Crystal, Symmetry, System, Method, Remark, Result, measured
Ti3ZrO8, "Immm, #71", "+2% biaxial strain in (001), no Poisson relaxation", WC, -, theoretical band gap 1.84 eV, -
TiZrSe4, -, "2D slab, biaxial strain ε∥ = +1%", LDA, -, "energy relative to the unstrained cell 1.833 meV/atom; mean in-plane stress, positive in tension 0.852 N/m", -
Al2Ga2SiO8, "Cm, #8", under biaxial strain of -0.75% in the (001) plane, mBJ, -, hole mass (harmonic mean over directions) 4.325 m_e, -
Sn2HfSr3O9, "P4/mmm, #123", -, MACE-MPA-0 (machine-learned potential), -, elastic constant C44 77.89 GPa; Poisson's ratio (Hill average) 0.246; longitudinal speed of sound in a polycrystal 6.382 km/s; transverse speed of sound in a polycrystal 3.702 km/s; elastic Debye temperature 508.0 K, -
Al2GaNP2, "I-4m2, #119", -, PBE+D3, -, energy of formation -0.64 eV/atom, -
LiNbO3-type TaLiO3, -, under uniaxial strain of +0.5% in the [11-20] direction, PBEsol, doubtful, hole mass (harmonic mean over directions) 2.872 m_e, -
ZrHfN2, "P-6m2, #187", -, PBEsol, without LO-TO splitting, top optical phonon 653 cm-1, -
Zn5MgO6, "P3m1, #156", under biaxial strain of -1% in the (0001) plane, PBE, -, strain normal to the (0001) plane 0.940 %, -
GaAlN2, I41/amd, -, PBE0@PBE, -, theoretical band gap 4.07 eV, -
TiSSe, -, "2D slab, +2.4% in-plane uniaxial strain perpendicular to the shortest lattice vector", PBEsol, -, work function 5.51 eV, -
Cu2Hg, "P-3m1, #164", -, LAK, -, density of states within about 0.2 eV of the Fermi level 0.282 states/eV per atom, -
Zr2N2ClBr, "Pmm2, #25", -, PET-OMat-S+D3(BJ) (machine-learned potential), without LO-TO splitting, top optical phonon 646 cm-1, -
Ti2Cl3I3, "Amm2, #38", under uniaxial strain of -1% in the [100] direction, optB88-vdW, doubtful, density of states within about 0.2 eV of the Fermi level 0.546 states/eV per atom, -
WC-type MoN, P-6m2, "+2% uniaxial strain along [1-100], other dimensions held", PET-MAD-S 1.6 (machine-learned potential), without LO-TO splitting, top optical phonon 395 cm-1, -
AuCoMn2Ge2, "P-6m2, #187", -, PBE, not the ground state; doubtful: it includes the strain energy of another functional's geometry, energy of formation 0.08 eV/atom, -
MnZnTe2, "Pmmm, #47", under biaxial strain of +2.25% in the (010) plane, revTPSS, -, net moment 0.00 μB/atom, -
Ga2BAs3, "Imm2, #44", -, MACE-MPA-0 (machine-learned potential), without LO-TO splitting, top optical phonon 389 cm-1, -
Mn3RhN, Pm-3m, -, PET-OMat-S (machine-learned potential), -, volume 11.9 Å³/atom, -
rocksalt LaSb, "Fm-3m, #225", -, PET-MAD-S 1.6 (machine-learned potential), without LO-TO splitting, top optical phonon 112 cm-1, -
Tl2ClBr, "R-3m, #166", -, WC, doubtful, hole mass (harmonic mean over directions) 0.375 m_e, -
W2NbS5Se, -, 2D slab, PBEsol, -, density of states within about 0.2 eV of the Fermi level 0.377 states/eV per atom, -
Cd6HgTe7, R3m, -, PBE, -, volume 36.5 Å³/atom, -
Pd5Co2Fe3, "C2/m, #12", under biaxial strain of -0.8% in the (100) plane, EAM (force field), -, "energy relative to the unstrained cell 1.600 meV/atom; mean in-plane stress, positive in tension -2.427 GPa", -
Ge3Si3N8, R3, "+1.6% biaxial strain in the (0001) plane, other dimensions held", LDA, -, mean distance to the nearest neighbour 1.776 Å; shortest distance from Si to its first shell of neighbours 1.741 Å; longest distance from Si to its first shell of neighbours 1.805 Å, -
Mo3Zr3C4Si2, "P-3m1, #164", -, SevenNet-l3i5 (machine-learned potential), -, shear modulus (Hill average) 91.10 GPa; Young's modulus (Hill average) 237.1 GPa; elastic constant C11 309.5 GPa; elastic constant C12 145.3 GPa; elastic constant C13 153.5 GPa; elastic constant C33 266.6 GPa, -
gamma-Si3N4, -, under biaxial strain of +1% in the (001) plane, PBE0@PBE, -, theoretical band gap 5.22 eV, "unstrained Si3N4 (cubic spinel, Fd-3m): band gap 4.8 eV (powder, soft X-ray absorption and emission spectroscopy)"
SiGe, "R-3m, #166", -, LDA, -, volume 20.9 Å³/atom, -
CrRuCN, "R3m, #160", at 5 GPa, PBE, -, lattice constant a 3.012 Å; lattice constant c 14.50 Å; density 7.830 g/cm³; mean distance to the nearest neighbour 1.985 Å; mean distance from the Ru site to its 6 nearest neighbours 2.182 Å, -
CdCaF4, "P4/mmm, #123", -, LDA, -, hole mass (harmonic mean over directions) 1.921 m_e, -
ZnHgTe2, "R3m, #160", -, Stillinger-Weber (force field), without LO-TO splitting, top optical phonon 266 cm-1, -
As2Os2O7, "Fd-3m, #227", -, r²SCAN, -, volume 11.2 Å³/atom, -
MoWB4, "P-3m1, #164", "P-3m1-ordered, unlike-pair fraction 0%", MACE-MPA-0 (machine-learned potential), -, bulk modulus 331 GPa, -